Simulation summary

r2SCAN+D3(BJ) gives C₄H₅BrN₂O (P1̄) (external pressure of 2 GPa) (remark: without LO-TO splitting) a top optical phonon of 3631 cm-1.

GGA-PBEsol gives NiCrSb₂ (P6₃/mmc) (remark: not the ground state; without LO-TO splitting) a top optical phonon of 229 cm-1.

DFT-LDA predicts that MnPt₂Al (Cmmm) (remark: not the ground state; without LO-TO splitting) has a top optical phonon of 291 cm-1.

r2SCAN+D3(BJ) predicts that C6H4BCl3N2Se (C2/m) (remark: without LO-TO splitting) has a top optical phonon of 3242 cm-1.

SevenNet-0 (machine-learned potential) gives ZrFeSb (P6₃mc) (remark: without LO-TO splitting) a top optical phonon of 203 cm-1.

GGA-PBEsol predicts that BiSeO (I4/mmm) (remark: without LO-TO splitting) has a top optical phonon of 389 cm-1.

MACE-MPA-0 (machine-learned potential) predicts that KAuSe₂O₈ (P1̄) (remark: without LO-TO splitting) has a top optical phonon of 875 cm-1.

PET-OMat-S+D3(BJ) (machine-learned potential) gives C₅H₉NO₃S (P1) (remark: without LO-TO splitting) a top optical phonon of 3385 cm-1. Experimentally, it has a highest zone-centre phonon of 3390 cm⁻¹ (FTIR).

PET-OMat-S (machine-learned potential) gives Co₅In₂Ni (R3m) (remark: without LO-TO splitting) a top optical phonon of 265 cm-1.

PET-OMat-S (machine-learned potential) gives Fe₄CoGa₅ (P4/mmm) (remark: without LO-TO splitting) a top optical phonon of 256 cm-1.

GAM predicts that Nb3MoRu2 (P4/mmm) (remark: without LO-TO splitting) has a top optical phonon of 261 cm-1.

MACE-MPA-0 (machine-learned potential) gives Pd₃IrGe₄ (C2/m) (remark: without LO-TO splitting) a top optical phonon of 216 cm-1.

PET-OMat-S (machine-learned potential) gives Ni₂AuSn₂ (P3m1) (remark: without LO-TO splitting) a top optical phonon of 225 cm-1.

rVV10 predicts that CO₂ (carbon dioxide) (P4₂/mnm) (external pressure of 1 GPa) (remark: without LO-TO splitting) has a top optical phonon of 2277 cm-1. As measured, CO2 (alpha-CO2 (cubic), Pa-3) has a highest zone-centre phonon of 2344 cm⁻¹ (film, 65 K, infrared transmission spectroscopy).

SevenNet-l3i5 (machine-learned potential) gives NbWMo₂Rh₂ (Imm2) (remark: without LO-TO splitting) a top optical phonon of 338 cm-1.

rVV10 predicts that C₆H₁₈Si₂Po (C2/c) (remark: without LO-TO splitting) has a top optical phonon of 3034 cm-1.